Calculated properties

crystal; space group; system; experimental value; functional; remark; result
ZnS2; Pa-3; -; a = 5.954 Å; r²SCAN+D4; -; a-axis length 5.922 Å
chalcopyrite copper aluminium disulphide; -; -; volume 18.57 Å³/atom (diffraction); revTPSS; -; volume 18.4 Å^3/atom
Nb4AlC3; P63/mmc; -; -; BEEF-vdW; -; volume 13.0 Å^3/atom
SmScO3; Pnma; -; -; DFT-PBE; -; compression modulus 161 GPa
LaIn3; Pm-3m, #221; -; a = 4.732 Å; LAK; -; a-axis length 4.887 Å
CsYHgSe3; Cmcm, #63; -; volume 30.65 Å³/atom (153 K, diffraction); PBE+D3; -; volume 30.8 Å^3/atom
yellow indium monochloride; -; r2SCAN+rVV10 optimized structure; -; DFT-HSE06; -; computed direct gap Eg^dir 2.61 eV
B2 caesium bromide; -; -; electronic permittivity 2.78 (square of refractive index); DFT-HSE06; -; high-frequency dielectric constant ε∞ 2.80
Er2CdS4; Fd-3m, #227; -; a = 11.19 Å (spinel); DFT-PBE; -; a-axis length 11.218 Å
Ba2SmInTe5; Cmc21; -; a = 4.535, b = 20.151, c = 14.086 Å (153 K, diffraction, on the paper's own axes); revPBE+D3; -; "a-axis length 4.536 Å; lattice parameter b 19.972 Å; cell length c 13.992 Å"
paramelaconite (Cu4O3); -; -; -; HSE06+D3; in its own antiferromagnetic order; magnetic moment 0.00 μB/atom
hexagonal yttrium monoaluminate; P63/mmc, #194; -; volume 12.34 Å³/atom (diffraction); BLYP; -; volume 12.3 Å^3/atom
Fe2Ge3; P-4c2, #116; -; a = 5.599, c = 8.953 Å (single crystal, 298 K, single-crystal X-ray diffraction); vdW-DF2; -; "a-axis length 5.737 Å; cell length c 9.457 Å"
Pt2B; P63/mmc, #194; -; -; BEEF-vdW; -; heat of formation -0.16 eV per atom
L12 trinickel aluminide; -; -; formation enthalpy -0.397 eV/atom (L1_2); BEEF-vdW, with its ensemble's spread; -; heat of formation -0.42 eV per atom
MnNi; P4/mmm, #123; -; -; BLYP; -; heat of formation -0.16 eV per atom